molybdenum(III) sulfide [P2_1/m, no. 11]; r2SCAN+D4; formation energy: -0.85 eV/atom [experiment: formation enthalpy -98 kcal/mol (298 K)]
triphylite (lithium iron(II) phosphate); rev-vdW-DF2; formation energy: -2.04 eV/atom [experiment: formation enthalpy -1616 kJ/mol (triphylite, 298 K)]
NaMgF3 [Pnma]; revTPSS; formation energy: -3.21 eV/atom [experiment: formation enthalpy -1716 kJ/mol, or -3.557 eV/atom (298 K)]
spinel tritin tetranitride [Fd-3m, no. 227]; vdW-DF3-opt2; formation energy: 0.07 eV/atom
Pb2O3 [P21/c]; vdW-DF-cx; formation energy: -1.03 eV/atom [experiment: formation enthalpy -491.7 kJ/mol (298 K)]
caustic potash [P2_1/c, no. 14]; PET-OMat (a learned potential that was trained on PBE), at its own relaxed structure and not DFT's; formation energy: -1.33 eV/atom [experiment: KOH (P21/m): formation enthalpy -424.8 kJ/mol (298 K)]
bismuth orthotantalate [Pnna, no. 52]; r2SCAN meta-GGA; formation energy: -2.43 eV/atom
caesium thiocyanate [Pnma, no. 62]; RPBE (remark: it relaxed far from the starting structure); formation energy: -0.46 eV/atom [experiment: formation enthalpy -50 kcal/mol (298 K, thiocyanate)]
OsGe2 [C2/m]; revTPSS; formation energy: -0.17 eV/atom
kesterite-type CZGeSe; r2SCANh; formation energy: -0.49 eV/atom
full-Heusler Ni2ZrSn; BEEF-vdW; formation energy: -0.50 eV/atom
disilver tungstate [Pnn2, no. 34]; RPBE; formation energy: -1.17 eV/atom [experiment: Ag2WO4 (phase not stated): formation enthalpy -965.71 kJ/mol]